r2SCAN run on HoNbO4 (C2/c) finished: volume per atom = 12.1 Å³ per atom
r2SCAN+U run on Ca11CuCo8Ge12O48 (C2) finished: B0 = 143 GPa
r2SCAN+U with independent particles and HSE06's gap, at 589 nm run on Y8WMo7O24 (P1), gap: HSE06, wavelength: 589, thickness: 500 finished: index of refraction at λ = 589 nm (if hν is below the direct bandgap) = 2.42, birefringence at 589 nm (if below the direct band gap) = 0.122
HSE06 run on 4H-gallium(III) nitride finished: calculated lowest direct bandgap = 3.10 eV, calculated Eg^SOC = 3.09 eV, mass density = 6.11 g/cc, ΔE vs. competing phases = -550 meV per atom [measured: GaN (hexagonal, P63mc): band gap = 3.4 eV, density = 6.1 g/cm³ (293 K)]
r2SCAN+rVV10 run on AgBe2AlTe4 (I-42m) finished: mass density = 5.26 g/cc, atomization energy per atom = 3.48 eV per atom
HSE06 run on Y2Ti3O7S2 (Amm2) finished: heat of formation = -3.05 eV per atom
r2SCAN run on Sc2HgB3 (R-3m), (0001) surface, slab: large finished: energy of oxygen adsorption with the regularized-restored SCAN (r²SCAN) functional = 1.61 eV
HSE06 run on ThP2O7 (thorium pyrophosphate) (Cmcm) finished: calculated bandgap = 7.27 eV
r2SCAN+rVV10 run on Y6Zr3N8F2(0001) slab (R-3m) finished: surface energy σ = 0.17 J m-2
an estimate of Ce³⁺'s light (PBEsol ΔSCF and a learned potential's force constants, scaled to measurement) run on Rb2GdScO4 (P2/m) finished: predicted energy of the 5d–4f luminescence of Ce³⁺ = 1.86 eV
r2SCAN+rVV10 run on Al2AsP (I-42d) finished: shear modulus G = 48 GPa, Young's modulus E = 121 GPa
r2SCAN run on HfZrNi6 (P63/mmc), (0001) surface, no spin finished: surface energy σ = 2.26 J m-2
r2SCAN run on KNaRh2Sn5 (I4/mcm) finished: calculated bandgap = 0.00 eV
r2SCAN run on Sr7Nb2O12(100) slab (P2/c) finished: r2SCAN molecular adsorption energy of H2 = -0.11 eV
r2SCAN run on WIr4Pb (I4/mmm) finished: net magnetic moment μ = 0.00 μB per atom
r2SCAN+U run on Ti5ReO12 (P-1) finished: volume per atom = 11.4 Å³ per atom
r2SCAN run on RuAs (Pm-3m) (remark: the magnetic order is undecided) finished: net magnetic moment μ = 0.17 μB per atom
r2SCAN run on Mg4Ti15ReN20 (P2/m), neutral N vacancy finished: change in total supercell magnetisation on introducing a vacancy = 0.00 μ_B
r2SCAN run on Ti2V8Cd2Al4C5 (P-3m1) finished: B0 = 160 GPa
r2SCAN run on Ba2Pt4CuSb3 (C2) finished: mass density = 10.62 g/cc, ΔE vs. competing phases = 17 meV per atom, atomization energy per atom = 4.62 eV per atom, DOS at the Fermi level = 0.38 per eV per atom
r2SCAN run on Mg3TaPt12 (P4/mmm) finished: net magnetic moment μ = 0.00 μB per atom
r2SCAN run on Cu3CrS4 (P-43m), (311) surface finished: surface energy σ = 0.55 J m-2
r2SCAN+rVV10 run on body-centered cubic tantalum metal(310) slab finished: surface energy σ = 3.06 J m-2 [measured: Ta (bcc, Im-3m): mean surface energy = 2.9 J/m² (best value, extrapolated to 0 K)]
r2SCAN+rVV10 run on Bi3Al3W2S13(0001) slab (P312) finished: ionization energy = 4.37 eV
r2SCAN run on WRu7 (P-6m2), (0001) surface (remark: on the WRu3 side of (0001), O next to W, H to Ru) finished: EFS(H2O dissociation, adjacent fragments, r²SCAN) = -1.49 eV
r2SCAN+U+rVV10 run on CuTcO4(211) slab (Fd-3m) finished: surface energy σ = 0.42 J m-2
r2SCAN run on TiNi3 (P63/mmc) finished: B0 = 214 GPa
r2SCAN run on Ho2AlGe2(110) slab (Immm) finished: surface energy σ = 1.14 J m-2
r2SCAN run on Sr2Nd2O5 (Cmcm), elements: metals finished: E_form of the lowest-energy stoichiometric antisite pair = 0.18 eV
r2SCAN run on Zn75In4Cr25N104 (P1), treated as non-magnetic finished: heat of formation = -0.24 eV per atom
r2SCAN run on hexagonal Y2O2S (P-3m1) finished: calculated lowest direct bandgap = 3.77 eV
r2SCAN run on Fe4As5Te3 (P1) finished: B0 = 115 GPa